Computed values

formula	space group	system	theory	remark	result	lab value
cubic NpNi$_2$	#227	-	DFT (LDA)	-	net magnetic moment 1.1 μB per atom	saturation moment per atom 0.4 μB
hexagonal Zr$_2$CoAs$_2$	#194	-	optB88-vdW+SOC	-	density of states within about 0.2 eV of the Fermi level 0.558 states/eV per atom; largest spin moment on one atom 0.479 μB; largest orbital moment on one atom, in size 0.012 μB	-
tetragonal FePt$_6$Ni	#123	+4.5% biaxial (001) strain at constant perpendicular cell length	PBEsol+DMFT	-	largest lasting moment of a d shell in the paramagnet 2.853 μB; largest instantaneous moment of a d shell 2.991 μB	-
Ag4Zn2SnSiO8	P1	-1.6% biaxial strain in the (100) plane	hybrid DFT (HSE06)	-	volume 14 Å³ per atom	-
FeRu4In5	P4/mmm	at 10 GPa	PBEsol+SOC	-	net magnetic moment 0.2 μB per atom	-
orthorhombic silver gallium telluride (AgGaTe$_2$)	#38	-2.4% strain applied along the [010] axis	DFT (r2SCAN)	-	volume 31 Å³ per atom	unstrained AgGaTe2 (I-42d): volume 29.51 Å³/atom (diffraction)
trigonal SnHgS$_2$	#164	-	DFT-PBEsol	-	elastic constant C44 5.46 GPa; Poisson's ratio (Hill average) 0.256	-
rhombohedral OsCuO$_3$	#148	-	optPBE-vdW	doubtful: it relaxed to a cell whose proportions differ from the given one's by over 8%	volume 11 Å³ per atom	-
monoclinic ordered Mn$_8$Sn$_{0.5}$Ge$_{0.5}$	#12	+1.2% strain applied along the [010] axis	hybrid DFT (HSE06)	doubtful: the average over energy may be far from the value at the Fermi level itself, and can even change the other way	density of states within about 0.4 eV of the Fermi level 0.516 states/eV per atom	-
trigonal Cd$_2$Al$_3$	#164	-	r2SCAN+D3(BJ)+SOC	-	density of states within about 0.2 eV of the Fermi level 0.354 states/eV per atom	-
tetragonal NiPtCu$_6$	#129	-	DFT-PBEsol	-	density of states within about 0.4 eV of the Fermi level 0.421 states/eV per atom	-
SrCaIn2Al2Te8	P422	-	DFT (r2SCAN)	-	mean electron effective mass 0.23 electron masses	-
trigonal Ni$_4$Cu$_5$Sn$_3$	#156	-	DFT-PBEsol	-	volume 13 Å³ per atom	-
rhombohedral tristrontium dibismuthide (Sr$_3$Bi$_2$)	#167	-	PET-MAD-S 1.6 (machine-learned potential)	-	shear modulus (Hill average) 13.56 GPa; Young's modulus (Hill average) 34.83 GPa; energy relative to the R-3 structure 89.27 meV/atom; Poisson's ratio (Hill average) 0.284; longitudinal speed of sound in a polycrystal 3.016 km/s; transverse speed of sound in a polycrystal 1.656 km/s	-
trigonal AuAgF$_6$	#147	-	SevenNet-l3i5+D3(BJ) (machine-learned potential)	doubtful: it relaxed to a cell whose proportions differ from the given one's by over 8%	highest zone-centre vibration of the computed cell 477.9 cm⁻¹; energy relative to the R-3 order 54.74 meV/atom	-
rhombohedral Sn$_2$BiNbO$_6$	#146	-	r2SCAN+rVV10	-	mean electron effective mass 1.06 electron masses	-
wurtzite-derived beryllium silicon nitride	-	-1.6% strain applied along the [010] axis	DFT (r2SCAN)	-	volume 8 Å³ per atom	unstrained BeSiN2 (Pna21): volume 8.36 Å³/atom (diffraction)
tetragonal Co$_3$Pd$_5$	#123	-3% isotropic strain within the (001) plane	PBEsol+SOC	-	density of states within about 0.2 eV of the Fermi level 0.936 states/eV per atom; largest spin moment on one atom 1.932 μB; largest orbital moment on one atom, in size 0.097 μB	-
rhombohedral ordered Mg$_{0.5}$Cd$_{0.5}$	#166	-	DFT (r2SCAN)	-	density of states within about 0.2 eV of the Fermi level 0.359 states/eV per atom; mean Fermi velocity 12.80 10⁵ m/s; shear modulus (Hill average) 16.33 GPa; Young's modulus (Hill average) 43.91 GPa; energy relative to the Pmma structure 61.68 meV/atom; Poisson's ratio (Hill average) 0.344	-
trigonal NiAl$_5$	#164	-	EAM (force field)	-	bulk modulus 76 GPa	-
tetragonal Mn$_8$Sn	#139	+2% strain applied along the [001] axis	PET-OMat-S (machine-learned potential)	-	energy relative to the unstrained cell 1.786 meV/atom; uniaxial stress, positive in tension 2.454 GPa	-
monoclinic Mg$_2$ZnCdO$_4$	#12	-	mBEEF	-	volume 10 Å³ per atom	-
S	P42/mnm	at 4 GPa	DFT (LDA)	doubtful	density of states within about 0.2 eV of the Fermi level 0.536 states/eV per atom; mean Fermi velocity 5.126 10⁵ m/s	-
orthorhombic TiSn$_3$O$_8$	#71	+1% isotropic strain within the (001) plane	hybrid DFT (HSE06)	-	mean electron effective mass 0.40 electron masses	-